crystal, space group, method, remark, result, measured
zinc blende aluminum phosphide, -, RPBE, -, static dielectric constant κ 10, static permittivity 9.8 (compilation)
RbBiGeS4, P21/c, AM05, -, length of lattice vector a 6.616 Å; lattice constant b 6.835 Å; c 18.143 Å; angle between the a and c axes 107.43 deg, -
calcium tantalum oxynitride (CaTaO2N), Pmc21, DFT (r2SCAN), -, calculated smallest direct gap 2.06 eV, "CaTaO2N (orthorhombic perovskite, Pnma): band gap 2.4 eV (powder, diffuse reflectance)"
rutile tin dioxide, P42/mnm, DFT (r2SCAN), "of the electrons alone, at long wavelengths", refractive index 2.03; Δn 0.0857, "refractive index 2 (mean index), size of the birefringence 0.096 (cassiterite, at 589 nm, mean value, natural mineral)"
orthorhombic antimony selenide, Pnma, optB86b-vdW, without LO-TO splitting, highest Γ-point phonon frequency 213 cm-1, "highest zone-centre phonon 213 cm⁻¹ (at 300 K, by Raman spectroscopy, on a single crystal)"
rhombohedral bismuth ferrite, R3c, DFT-PBE, -, modulus of elasticity in shear (isotropic) 27.3 GPa; polycrystalline Young's modulus E 74.5 GPa; aggregate Poisson's ratio 0.368; elastic constant C11 193 GPa; elastic constant C12 109 GPa; elastic constant C13 41.7 GPa, "C11 215 GPa (by acoustic pump-probe spectroscopy, on a single crystal)"
Nd2Ti2O7, P21, BLYP, "of the electrons alone, at long wavelengths", refractive index 2.29; Δn 0.136, -
palladium (Pd), -, AM05, -, cell volume per atom 14 A^3/atom, volume 14.71 Å³/atom (diffraction)
hexagonal lanthanum bromide, P63/m, vdW-DF-cx, -, calculated energy gap 3.1 eV, band gap 5.9 eV
Cs2CO3, P21/c, "PET-OMATPES (a learned potential that was trained on r²SCAN), at its own relaxed structure and not DFT's", -, ΔHf -1.9 eV atom⁻¹, formation enthalpy -1139.7 kJ/mol (298 K)
Fe4O5, Cmcm, "r²SCAN+U, at 300 K with vibrations", -, cell volume per atom 10 A^3/atom, volume 9.94 Å³/atom (diffraction)
Ta4AlC3 MAX phase, -, vdW-DF3-opt2, -, elastic constant C33 423 GPa; elastic constant C44 145 GPa; elastic constant C66 164 GPa, -